First-principles data

Q: What does HSE06 give for Cs2SiO2(OH)2 (C2/c)?
A: The calculated minimum direct band gap is 5.61 eV.

Q: What does HSE06 give for Mg2ScSbO6 (R3)?
A: The calculated minimum direct band gap is 5.90 eV, the mass density is 4.73 g cm⁻³ and the decomposition energy (negative if stable) is -5 meV atom⁻¹.

Task: estimate the HSE06 result for CuAlSeS (I212121).
Answer: calculated minimum direct band gap 2.63 eV

Q: What does HSE06 give for Cs2MgF4 (I4/mmm)?
A: The calculated minimum direct band gap is 8.60 eV.

Q: What does HSE06 give for CdZnMnTe3 (Imm2)?
A: The calculated minimum direct band gap is 2.18 eV, the calculated fundamental gap including spin–orbit effects is 1.97 eV, the mass density is 5.29 g cm⁻³ and the decomposition energy (negative if stable) is 9 meV atom⁻¹.

Q: What does HSE06 give for LiBH3 (P21/c)?
A: The calculated minimum direct band gap is 6.80 eV.

Task: estimate the HSE06 result for AgAlSnTe4 (I-4).
Answer: calculated minimum direct band gap 1.61 eV and calculated fundamental gap including spin–orbit effects 0.93 eV

Q: What does HSE06 give for cubic Cu2Te?
A: The calculated minimum direct band gap is 0.89 eV.

Q: What does HSE06 give for HgGa2Se3 (P21/m)?
A: The calculated minimum direct band gap is 1.90 eV and the calculated fundamental gap including spin–orbit effects is 1.90 eV.

Q: What does HSE06 give for C4P2F12 (P-1)?
A: The calculated minimum direct band gap is 5.28 eV.

Q: What does HSE06 give for NaCaVO4 (Cmcm)?
A: The calculated minimum direct band gap is 5.34 eV.

In the lab, CaZrO3 (perovskite type, Pnma) shows a density of 4.621 g/cm³ (X-ray cell volume).
Task: estimate the r²SCAN0 result for CaZrO3 (R3c).
Answer: calculated minimum direct band gap 7.36 eV, calculated fundamental gap including spin–orbit effects 7.22 eV, mass density 4.56 g cm⁻³ and decomposition energy (negative if stable) 14 meV atom⁻¹

Q: What does HSE06 give for Bi2FeGaO6 (P1)?
A: The calculated minimum direct band gap is 3.25 eV.

Q: What does HSE06 give for NaAlTe2 (I4/mcm)?
A: The calculated minimum direct band gap is 2.06 eV.

Q: What does HSE06 give for MgAl2GeN4 (I-42m)?
A: The calculated minimum direct band gap is 4.70 eV.

Q: What does HSE06 give for BaBeSiO4 (Cm)?
A: The calculated minimum direct band gap is 6.38 eV.

Task: estimate the HSE06 result for K2NaAlAs2 (Ibam).
Answer: calculated minimum direct band gap 2.08 eV

Task: estimate the HSE06 result for Ba3Al2O5F2 (I4/mmm).
Answer: calculated minimum direct band gap 5.49 eV

Task: estimate the HSE06 result for Ba2MgTeO6 (Fm-3m).
Answer: calculated minimum direct band gap 3.94 eV

In experiments on Te (P3121), the band gap is 0.33 eV.
Task: estimate the HSE06 result for Te (P3121).
Answer: calculated minimum direct band gap 0.90 eV

Q: What does HSE06 give for Sr3GeN3 (R-3)?
A: The calculated minimum direct band gap is 1.17 eV.

Task: estimate the HSE06 result for ErTaO4 (P2/c) (remark: 4f levels left out).
Answer: calculated minimum direct band gap 6.14 eV

Q: What does HSE06 give for BaCd2O3 (Pmmn)?
A: The calculated minimum direct band gap is 2.55 eV, the mass density is 7.08 g cm⁻³ and the decomposition energy (negative if stable) is 14 meV atom⁻¹.

Experiment gives ScVO4 (I41/amd) an optical gap of 3.49 eV (77 K, lowest band of the luminescence excitation spectrum) and a density of 3600 kg/m³, or 3.6 g/cm³.
Task: estimate the r²SCANh result for scheelite-type ScVO4 (I41/a).
Answer: calculated minimum direct band gap 3.72 eV, mass density 4.28 g cm⁻³ and decomposition energy (negative if stable) 26 meV atom⁻¹